SrGeP2Se6 in P21 by HSE06 → calculated min. direct gap 2.85 eV
Na3SbSeS3 in R3m by HSE06 → calculated min. direct gap 2.91 eV, calculated E_g^SOC 2.85 eV, D_calc 3.12 g/cm³, formation energy with respect to competing phases 4 meV atom⁻¹
LiVWO6 in Cm by HSE06 → calculated min. direct gap 4.42 eV
K2NaVO4 in P21/m by HSE06 → calculated min. direct gap 5.66 eV
HgBeF4 in I41/a by HSE06 → calculated min. direct gap 5.06 eV
K2Pd3O4 in R-3m by HSE06 → calculated min. direct gap 3.13 eV
NaSbTe2 in Cc by HSE06 → calculated min. direct gap 0.90 eV [measured: NaSbTe2 (alloy, Fm-3m): band gap = 0.47 eV]
TaO2(CNO) in P4mm by r2SCAN+rVV10 → calculated min. direct gap 2.87 eV